When fcc Ca (No. 225) is calculated with WC (remark: doubtful: the average over energy may be far from the value at the Fermi level itself, and can even change the other way), the density of states N(E) averaged over approximately EF ± 0.4 eV is 1.173 states/eV per atom. When HfNbC2 (No. 123) is calculated with DFT (PBEsol), the density of states N(E) averaged over approximately EF ± 0.4 eV is 0.292 states/eV per atom, the Hill shear modulus is 207.1 GPa, the Hill-averaged Young's modulus is 501.2 GPa, the highest Gamma-point phonon wavenumber of the calculated cell is 629.4 cm-1, the Poisson's ratio (Voigt–Reuss–Hill average) is 0.210 and the longitudinal acoustic velocity (polycrystalline average) is 7.291 km/s. We ran rev-vdW-DF2 on AlB2-type TaB2 (No. 191) and found that its density of states N(E) averaged over approximately EF ± 0.4 eV is 0.325 states/eV per atom. We ran DFT (PBEsol) on LaSnPb2 (No. 123) (remark: doubtful) and found that its density of states N(E) averaged over approximately EF ± 0.4 eV is 0.561 states/eV per atom. We ran DFT (LDA) on NiAsS (P213) and found that its density of states N(E) averaged over approximately EF ± 0.4 eV is 0.481 states/eV per atom. We ran DFT (PBE) on IrPd (No. 123) and found that its density of states N(E) averaged over approximately EF ± 0.4 eV is 1.365 states/eV per atom and its mixing energy relative to Pd and Ir in the Fm-3m structure is 186.4 meV atom⁻¹. We ran DFT (PBEsol) on L12 PdCu3 and found that its density of states N(E) averaged over approximately EF ± 0.4 eV is 0.357 states/eV per atom, its Hill shear modulus is 58.79 GPa, its Hill-averaged Young's modulus is 158.8 GPa, its C11 is 220.9 GPa, its C12 is 154.5 GPa and its C44 is 86.12 GPa. We ran DFT (PBEsol) on CsCl-type IrAl (remark: doubtful) and found that its density of states N(E) averaged over approximately EF ± 0.4 eV is 0.257 states/eV per atom. As measured, Zr0.5Nb0.5C (alloy, Fm-3m) has a Young's modulus of 451 GPa (before irradiation). When ZrNbC2 (No. 123) is calculated with DFT (PBEsol), the density of states N(E) averaged over approximately EF ± 0.4 eV is 0.303 states/eV per atom, the Hill shear modulus is 195.9 GPa, the Hill-averaged Young's modulus is 475.4 GPa, the highest Gamma-point phonon wavenumber of the calculated cell is 633.5 cm-1, the Poisson's ratio (Voigt–Reuss–Hill average) is 0.214 and the longitudinal acoustic velocity (polycrystalline average) is 8.570 km/s. When LaYS2 (No. 123) is calculated with SCAN, the density of states N(E) averaged over approximately EF ± 0.4 eV is 0.489 states/eV per atom and the E_mix (ref. LaS and YS, both Fm-3m) is 49.29 meV atom⁻¹. We ran AM05 on rock-salt ZnTe (Fm-3m) and found that its density of states N(E) averaged over approximately EF ± 0.4 eV is 0.452 states/eV per atom. We ran DFT (PBEsol) on Sc2CuAu (No. 123) and found that its density of states N(E) averaged over approximately EF ± 0.4 eV is 0.813 states/eV per atom and its highest Gamma-point phonon wavenumber of the calculated cell is 251.1 cm-1. When Fe3Ag (Pm-3m) is calculated with DFT (PBEsol), the density of states N(E) averaged over approximately EF ± 0.4 eV is 0.983 states/eV per atom, the near-EF spin polarization is -51.96 %, the Hill shear modulus is 61.90 GPa, the Hill-averaged Young's modulus is 166.6 GPa, the highest Gamma-point phonon wavenumber of the calculated cell is 278.7 cm-1 and the largest local spin magnetic moment μ_spin is 2.506 μ_B. We ran DFT (PBEsol) on AuSb2 (No. 205) (pressurized to 2 GPa) and found that its density of states N(E) averaged over approximately EF ± 0.4 eV is 0.399 states/eV per atom, its Hill shear modulus is 30.37 GPa, its Hill-averaged Young's modulus is 82.54 GPa, its C11 is 150.9 GPa, its C12 is 70.94 GPa and its C44 is 25.23 GPa. When TaNbC2 (P4/mmm) is calculated with DFT (r2SCAN) (remark: doubtful), the density of states N(E) averaged over approximately EF ± 0.4 eV is 0.321 states/eV per atom. When Hf3TiH8 (No. 139) is calculated with TPSS, the density of states N(E) averaged over approximately EF ± 0.4 eV is 0.249 states/eV per atom. When LaPb3 (Pm-3m) is calculated with rSCAN, the density of states N(E) averaged over approximately EF ± 0.4 eV is 0.575 states/eV per atom. We ran MS2 on Zr3ScN4 (No. 221) (remark: doubtful) and found that its density of states N(E) averaged over approximately EF ± 0.4 eV is 0.268 states/eV per atom. When MgZn3 (P63/mmc) is calculated with DFT (PBE), the density of states N(E) averaged over approximately EF ± 0.4 eV is 0.244 states/eV per atom. When CuRh3 (No. 221) is calculated with rSCAN (remark: doubtful), the density of states N(E) averaged over approximately EF ± 0.4 eV is 1.390 states/eV per atom. We ran DFT (LDA) on Al (No. 225) and found that its density of states N(E) averaged over approximately EF ± 0.4 eV is 0.420 states/eV per atom. When Mg4Ag3PdSb4 (No. 215) is calculated with DFT (PBEsol) (remark: doubtful), the density of states N(E) averaged over approximately EF ± 0.4 eV is 0.182 states/eV per atom. We ran SCAN on face-centered cubic Au and found that its density of states N(E) averaged over approximately EF ± 0.4 eV is 0.309 states/eV per atom. We ran DFT (PBEsol) on hcp Mg (P63/mmc) (remark: doubtful) and found that its density of states N(E) averaged over approximately EF ± 0.4 eV is 0.362 states/eV per atom. We ran DFT (PBE) on fluorite-type AuGa2 and found that its density of states N(E) averaged over approximately EF ± 0.4 eV is 0.301 states/eV per atom. When Zr2ScB6 (No. 166) is calculated with DFT (PBEsol), the density of states N(E) averaged over approximately EF ± 0.4 eV is 0.182 states/eV per atom, the Hill shear modulus is 233.4 GPa, the Hill-averaged Young's modulus is 525.8 GPa, the highest Gamma-point phonon wavenumber of the calculated cell is 794.4 cm-1, the E_mix (ref. ZrB2 and ScB2, both P6/mmm) is -9.920 meV atom⁻¹ and the Poisson's ratio (Voigt–Reuss–Hill average) is 0.126. We ran TPSS on TiRu (No. 166) and found that its density of states N(E) averaged over approximately EF ± 0.4 eV is 0.286 states/eV per atom. We ran DFT (PBE) on B2 MoW (Pm-3m) and found that its density of states N(E) averaged over approximately EF ± 0.4 eV is 0.537 states/eV per atom and its mixing energy relative to Mo and W in the Im-3m structure is -10.33 meV atom⁻¹. When HfTaC2 (alloy, Fm-3m) is measured, the Young's modulus is 523.8 GPa. When HfTaC2 (No. 123) (SL with (m, n) = (1, 1)) is calculated with DFT (PBEsol), the density of states N(E) averaged over approximately EF ± 0.4 eV is 0.262 states/eV per atom, the Hill shear modulus is 222.9 GPa, the Hill-averaged Young's modulus is 534.8 GPa, the Drude plasma energy ħω_p averaged over directions is 6.582 eV, the basal-plane Drude plasma energy ħω_p is 6.436 eV and the c-axis Drude plasma frequency is 6.865 eV. When hcp Cd is calculated with DFT (PBEsol), the density of states N(E) averaged over approximately EF ± 0.4 eV is 0.268 states/eV per atom. We ran DFT (r2SCAN) on cubic TiC and found that its density of states N(E) averaged over approximately EF ± 0.4 eV is 0.140 states/eV per atom, its Drude plasma energy ħω_p averaged over directions is 3.808 eV and its bulk resistivity × MFP, directional mean is 23.39 10⁻¹⁶ Ω m². We ran DFT (r2SCAN) on IrRh3 (Pm-3m) and found that its density of states N(E) averaged over approximately EF ± 0.4 eV is 1.240 states/eV per atom and its mixing energy relative to Ir and Rh in the Fm-3m structure is -11.47 meV atom⁻¹.